DFT results

* SnPbSTe (space group Pmn2_1), (010) in-plane biaxial strain of -3%: rev-vdW-DF2 elastic strain energy 11.81 meV atom⁻¹, ⟨σ∥⟩ (tension positive) -1.631 GPa
* TiNbO4 (titanium niobium oxide) (space group I-4m2), uniaxially strained by +1.6% along [110]: DFT-PBEsol mean density of states in a window of roughly ±0.2 eV centred on EF 0.627 states/eV per atom, spin polarization near the Fermi level 48.08 %, largest single-site spin moment (m_max) 0.336 Bohr magnetons, elastic strain energy 1.252 meV atom⁻¹, applied uniaxial stress (σ > 0 for tension) 2.132 GPa
* ordered AlSb0.5P0.5 (space group R-3m): MACE-MPA-0 (machine-learned potential) ΔHf -0.14 eV atom⁻¹
* Pb4As (lead arsenide) (space group I4/mmm): revTPSS mean density of states in a window of roughly ±0.2 eV centred on EF 0.488 states/eV per atom
* Nb2CGe MAX phase (space group P6_3/mmc): DFT-PBEsol (remark: without LO-TO splitting) highest optical phonon frequency at Γ 634 1/cm
* Ba3Si6N2O12 (space group P-3), uniaxially strained by -2% along [1-100]: PET-MAD-S 1.6 (machine-learned potential) elastic strain energy 2.250 meV atom⁻¹, applied uniaxial stress (σ > 0 for tension) -2.592 GPa
* Hf2NbN3 (space group P-3m1): PET-MAD-S 1.6 (machine-learned potential) average volume per atom 11.4 A^3/atom
* YAl3N4 (yttrium aluminum nitride) (space group Pm-3m): DFT-r2SCAN harmonic average of the effective mass of holes over crystal directions 0.437 m₀
* intermetallic Fe2CoNi (space group Cm), external pressure of 10 GPa: DFT-PBEsol total magnetic moment per atom 1.81 Bohr magnetons per atom
* BaPbHf2O6 (barium lead hafnium oxide) (space group P4/mmm), (001) biaxial strain, ε∥ = -4.5%, ε⊥ = 0: MACE-MPA-0 (machine-learned potential) lowest ω_opt(Γ) (< 0 if imaginary) -57.57 1/cm
* Mo2Ir (space group Fm-3m): DFT-PBE average volume per atom 18.2 A^3/atom
* EuIn2As2 (europium indium arsenide) (space group P6_3/mmc): PBE+U average volume per atom 29.0 A^3/atom; vs observed: volume 27.42 Å³/atom (90 K, diffraction)